Compound  Space group  System  Theory  Cell volume per atom [Å3/atom]  experiment
GeP  P-3m1  -  PBEsol+D3(BJ)  18.5  GeP (C2/m): volume = 20.75 Å³/atom (90 K, diffraction)
ScRhNi2  P4/mmm  -  PET-OMat-S (machine-learned potential)  13.6  -
Mg5S3SeTe  Imm2  -  r2SCAN+D3(BJ)+SOC  24.9  -
AlYO3  P21/m  -  B3LYP  15.0  AlYO3 (P63/mmc): volume = 12.34 Å³/atom (diffraction)
SrCa2PbSe4  P2/m  -  r2SCAN-L  28.1  -
CsRbCd2P2  P4mm  +1.6% biaxial strain in the (001) plane  PBEsol0+SOC  28.2  -
ordered AlP0.5Sb0.5  R3m  +2.4% biaxial strain in the (0001) plane  GGA-PBEsol  25.4  -
BaAg2GaS4  I-42m  -  r²SCAN  23.0  -
Ti6RhNi  Pm-3  -  MACE-MPA-0 (machine-learned potential)  15.2  -
CuSbSn  P4/nmm  -  r2SCAN+rVV10  22.7  -
LiInS2  P-4m2  -  GGA-PBEsol  22.2  LiInS2 (Pna21): volume = 22.43 Å³/atom (diffraction)
Cd2Hg3S3Se2  Imm2  -1.2% biaxial strain in the (001) plane  Stillinger-Weber (force field)  25.8  -
SrSc2O4  P21/m  -  SevenNet-0 (machine-learned potential)  14.1  -
ZrIrNiSi2  I-4m2  -  MS-PBEl  14.5  -
Mo4B2SnGe  P-6m2  -  DFT-LDA  13.7  -
ZnCd3SeTe3  Pmm2  -  GGA-PBEsol  30.9  -